zirconium monotelluride (space group P4/nmm, #129), +2.4% biaxial strain in the (001) plane
functional: PET-OMAD-S+D3(BJ) (machine-learned potential)
frequency of the lowest Γ-point optical mode (negative values denote imaginary frequencies): 72.86 cm-1

Hf₂IrCu (space group Fm3̄m, #225)
functional: r²SCAN
frequency of the lowest Γ-point optical mode (negative values denote imaginary frequencies): 68.23 cm-1

lithium fluoride, -0.8% biaxial strain in the (110) plane
functional: GGA-PBEsol
frequency of the lowest Γ-point optical mode (negative values denote imaginary frequencies): 318.9 cm-1
average κL at 300 K: 15.63 W/m·K
Tr(κL)/3 at 300 K with zero isotopic mass variance: 15.75 W/m·K
experiment: unstrained LiF (Fm-3m): thermal conductivity = 14.2 W/(m K) (295 K, experimental value quoted from Sirdeshmukh's Alkali Halides handbook)

Ga₂NSb (space group Pmc2₁, #26)
functional: r²SCAN
frequency of the lowest Γ-point optical mode (negative values denote imaginary frequencies): 42.50 cm-1